DFT results

| formula | space group | case | functional | remark | volume [Å³/atom] | lab value |
|---|---|---|---|---|---|---|
| Ga$_3$Ba$_2$Si | P-6m2 | - | HISS+SOC | - | 27.7 | - |
| NaAlSe2 | P-3m1 | - | DFT (PBEsol) | - | 20.8 | NaAlSe2 (C2/c): volume 24.88 Å³/atom (diffraction) |
| Ga$_2$PdY | R-3m | - | WC | - | 18.9 | - |
| hexagonal hafnium diboride | - | +2% strain applied along the [1-100] axis | HSE06 hybrid DFT | - | 10.0 | unstrained HfB2 (P6/mmm): volume 9.90 Å³/atom (diffraction) |
| Y$_2$SbTe | R3m | - | r2SCAN meta-GGA | - | 30.1 | - |
| stannite-type ZnAg$_2$GeS$_4$ | - | - | DFT-LDA | - | 20.2 | - |
| Mo$_2$Si | I4/mcm | - | DFT-LDA | - | 14.0 | - |
| ZnLa$_4$Mg | P4/mmm | - | AM05 | - | 29.7 | - |
| HfTiNi6 | P-6m2 | - | PET-OMat-S (machine-learned potential) | - | 12.3 | - |
| Li5CuO4 | C2/m | -0.5% biaxial strain in the (100) plane | DFT (PBEsol) | - | 9.3 | - |
| RbNaSc2S4 | P-6m2 | - | DFT (PBEsol) | - | 21.6 | - |
| Cd6S5Se | P31m | - | PET-OMat-S (machine-learned potential) | - | 26.8 | - |
| GaInPSb | R3m | - | r2SCAN+rVV10 | - | 27.0 | - |
| Ta2ZrTiSi2 | C2/m | - | r2SCAN meta-GGA | - | 16.6 | - |
| Pb2CaSbBr2Cl | P4/mmm | - | r2SCAN+SOC | - | 34.1 | - |
| Ba$_2$NI | R-3m | - | SG4 | - | 30.4 | - |
| PtPdW | Cmcm | +2.4% equibiaxial strain in (100) | EAM (force field) | - | 16.6 | - |
| PtW | Pmma | - | optB88-vdW | - | 15.6 | - |
| RbHS | I4/m | - | r2SCAN+D3(BJ) | - | 22.1 | - |
| AgNaF$_2$ | P2$_1$/m | - | HISS | doubtful | 13.9 | - |
| NaGdSe2 | R-3m | -0.8% biaxial strain in the (0001) plane | HSE06 hybrid DFT | - | 26.0 | - |
| In$_2$Ca$_2$S$_5$ | P-3m1 | -1.6% equibiaxial strain in (0001) | PET-MAD-S 1.6+D3(BJ) (machine-learned potential) | - | 24.4 | - |
| CoV | Pm-3m | - | DFT (PBEsol) | - | 11.7 | - |
| SrBa$_2$SeO$_6$ | Fm-3m | - | SCAN+rVV10 | - | 14.6 | - |
| Sn$_2$CuPdHf | I-4m2 | - | BEEF-vdW | - | 20.0 | - |
| Ga$_4$InAs$_4$Sb | Imm2 | - | r2SCAN meta-GGA | - | 25.0 | - |
| ZrSe2 | R-3m | -0.75% biaxial strain in the (0001) plane | DFT-LDA | - | 24.4 | - |
| Zn$_3$SnMgO$_5$ | Imm2 | - | DFT (PBEsol) | - | 13.1 | - |
| CuAuBa$_2$ | R3m | -2.4% strain applied along the [1-100] axis | r2SCAN meta-GGA | - | 38.0 | - |
| Sr$_2$SH$_2$ | I4/mmm | - | N12 | - | 18.3 | - |
| delafossite silver aluminium oxide | R-3m | -0.8% equibiaxial strain in (0001) | OFR2 | - | 10.8 | unstrained AgAlO2 (P63/mmc): volume 11.09 Å³/atom (diffraction) |
| C15 V$_2$Ta | Fd-3m | - | DFT-LDA | - | 14.2 | volume 15.29 Å³/atom (diffraction) |